Sc4AsN3 (Pm-3m); GGA-PBEsol; shear modulus (Hill average): 115.0 GPa; Young's modulus (Hill average): 275.8 GPa; highest zone-centre vibration of the computed cell: 488.8 cm⁻¹; Poisson's ratio (Hill average): 0.200; longitudinal speed of sound in a polycrystal: 8.197 km/s; transverse speed of sound in a polycrystal: 5.021 km/s
Ca4TeSI2 (P2/m); PET-OMat-S (machine-learned potential); shear modulus (Hill average): 16.80 GPa; Young's modulus (Hill average): 42.12 GPa; Poisson's ratio (Hill average): 0.254; longitudinal speed of sound in a polycrystal: 3.623 km/s; transverse speed of sound in a polycrystal: 2.081 km/s; elastic Debye temperature: 219.8 K
YAlCl6 (C2); rVV10; shear modulus (Hill average): 8.20 GPa; Young's modulus (Hill average): 21.33 GPa; Poisson's ratio (Hill average): 0.300
Mg2Hg2Zn3Te7 (R3m); PET-OMat-S (machine-learned potential); shear modulus (Hill average): 15.21 GPa; Young's modulus (Hill average): 40.07 GPa; elastic constant C11: 59.83 GPa; elastic constant C12: 25.94 GPa; elastic constant C13: 22.97 GPa; elastic constant C33: 65.99 GPa
ZrOs (R-3m); PET-OMAD-S (machine-learned potential); shear modulus (Hill average): 93.56 GPa; Young's modulus (Hill average): 243.7 GPa; elastic constant C11: 348.6 GPa; elastic constant C12: 134.1 GPa; elastic constant C44: 85.39 GPa; highest zone-centre vibration of the computed cell: 220.7 cm⁻¹
ZrSn2S6 (R-3); rVV10; shear modulus (Hill average): 17.84 GPa; Young's modulus (Hill average): 45.68 GPa; elastic constant C11: 102.0 GPa; elastic constant C12: 35.42 GPa; elastic constant C13: 14.88 GPa
TiWRuC (P-6m2); SevenNet-l3i5 (machine-learned potential); shear modulus (Hill average): 68.09 GPa; Young's modulus (Hill average): 188.4 GPa; elastic constant C11: 360.8 GPa; elastic constant C12: 203.3 GPa; elastic constant C13: 224.2 GPa; elastic constant C33: 415.2 GPa
LaSc3O6 (R-3); GGA-PBEsol; shear modulus (Hill average): 66.28 GPa; Young's modulus (Hill average): 171.3 GPa; elastic constant C11: 286.8 GPa; elastic constant C12: 128.4 GPa; elastic constant C13: 66.67 GPa
Ag2ZnIn2Se4S (Cm); PET-OMat-S (machine-learned potential); shear modulus (Hill average): 16.55 GPa; Young's modulus (Hill average): 44.45 GPa; Poisson's ratio (Hill average): 0.343; longitudinal speed of sound in a polycrystal: 3.622 km/s; transverse speed of sound in a polycrystal: 1.771 km/s; elastic Debye temperature: 197.4 K
BaCdPt2Al (I-4m2); SevenNet-l3i5 (machine-learned potential); shear modulus (Hill average): 17.11 GPa; Young's modulus (Hill average): 47.73 GPa; elastic constant C11: 91.85 GPa; elastic constant C12: 65.29 GPa; elastic constant C13: 68.02 GPa; elastic constant C33: 93.90 GPa
CrCo2Ni2 (C2/m); MEAM (force field); shear modulus (Hill average): 72.35 GPa; Young's modulus (Hill average): 193.6 GPa; highest zone-centre vibration of the computed cell: 296.2 cm⁻¹; energy of mixing from CrCo4 and CrNi4 in the I4/m structure: -5.583 meV/atom; Poisson's ratio (Hill average): 0.338; longitudinal speed of sound in a polycrystal: 5.864 km/s
TaNb (Fd-3m); MACE-MPA-0 (machine-learned potential); shear modulus (Hill average): 18.93 GPa; Young's modulus (Hill average): 54.81 GPa; elastic constant C11: 227.9 GPa; elastic constant C12: 146.9 GPa; elastic constant C44: 10.75 GPa; Poisson's ratio (Hill average): 0.448
K2MgHfTe4 (I-42m); PET-OMAD-S (machine-learned potential); shear modulus (Hill average): 9.95 GPa; Young's modulus (Hill average): 25.40 GPa; elastic constant C11: 31.11 GPa; elastic constant C12: 10.21 GPa; elastic constant C13: 9.08 GPa; elastic constant C33: 56.81 GPa
PdNi2Al (P4/mmm); EAM (force field); shear modulus (Hill average): 35.75 GPa; Young's modulus (Hill average): 95.86 GPa; elastic constant C11: 128.3 GPa; elastic constant C12: 78.65 GPa; elastic constant C13: 91.19 GPa; elastic constant C33: 124.5 GPa
Ba2SrO3 (Immm); GGA-PBEsol; shear modulus (Hill average): 42.33 GPa; Young's modulus (Hill average): 108.2 GPa; Poisson's ratio (Hill average): 0.278; longitudinal speed of sound in a polycrystal: 4.849 km/s; transverse speed of sound in a polycrystal: 2.689 km/s
SnSi2Ge2O9 (C2); GGA-PBEsol; shear modulus (Hill average): 39.96 GPa; Young's modulus (Hill average): 106.6 GPa; highest zone-centre vibration of the computed cell: 1059 cm⁻¹; energy of mixing from SnGe4O9 and SnSi4O9 in the C2 structure: -12.22 meV/atom; Poisson's ratio (Hill average): 0.334; longitudinal speed of sound in a polycrystal: 5.902 km/s
ordered Hg0.2Zn0.8S (I-4); Stillinger-Weber (force field); shear modulus (Hill average): 24.57 GPa; Young's modulus (Hill average): 67.06 GPa; elastic constant C11: 112.1 GPa; elastic constant C12: 65.69 GPa; elastic constant C13: 69.33 GPa; elastic constant C33: 110.6 GPa
ZnCd3STe3 (R3m); PET-OMat-S (machine-learned potential); shear modulus (Hill average): 15.54 GPa; Young's modulus (Hill average): 41.21 GPa; elastic constant C11: 63.72 GPa; elastic constant C12: 28.47 GPa; elastic constant C13: 24.74 GPa; elastic constant C33: 72.58 GPa
zinc-blende GaN (F-43m); r²SCAN; shear modulus (Hill average): 111.8 GPa; Young's modulus (Hill average): 281.5 GPa; elastic constant C11: 279.1 GPa; elastic constant C12: 153.0 GPa; elastic constant C44: 163.9 GPa; vs lab value: C11 = 285 GPa (4.7 K, picosecond acoustics); GaN (F-43m): Young's modulus = 293 GPa (film, Berkovich nanoindentation), C12 = 149 GPa (film, 515 nm, 295 K, surface Brillouin scattering), C44 = 157.7 GPa (film, 515 nm, 295 K, surface Brillouin scattering); GaN (hexagonal, P63mc): shear modulus = 121 GPa (Voigt average of measured single-crystal stiffnesses)
K2BaSnI6 (R3); GGA-PBEsol; shear modulus (Hill average): 3.69 GPa; Young's modulus (Hill average): 10.19 GPa; elastic constant C11: 20.78 GPa; elastic constant C12: 14.07 GPa; elastic constant C13: 11.90 GPa
ScZnGaO4 (Imma); PET-OMat-S (machine-learned potential); shear modulus (Hill average): 71.20 GPa; Young's modulus (Hill average): 185.0 GPa; Poisson's ratio (Hill average): 0.299; longitudinal speed of sound in a polycrystal: 7.037 km/s; transverse speed of sound in a polycrystal: 3.769 km/s; elastic Debye temperature: 554.4 K
CsSnAlF6 (P1); PET-MAD-S 1.6+D3(BJ) (machine-learned potential); shear modulus (Hill average): 12.54 GPa; Young's modulus (Hill average): 32.48 GPa; Poisson's ratio (Hill average): 0.295; longitudinal speed of sound in a polycrystal: 3.191 km/s; transverse speed of sound in a polycrystal: 1.720 km/s; elastic Debye temperature: 221.9 K
AlLaSn (P63/mmc); HSE; shear modulus (Hill average): 42.48 GPa; Young's modulus (Hill average): 104.8 GPa; elastic constant C11: 132.3 GPa; elastic constant C12: 54.07 GPa; elastic constant C13: 39.90 GPa; elastic constant C33: 81.29 GPa
In4P3Sb (R3m); PET-MAD-S 1.6 (machine-learned potential); shear modulus (Hill average): 26.35 GPa; Young's modulus (Hill average): 68.65 GPa; elastic constant C11: 96.56 GPa; elastic constant C12: 40.12 GPa; elastic constant C13: 34.49 GPa; elastic constant C33: 110.3 GPa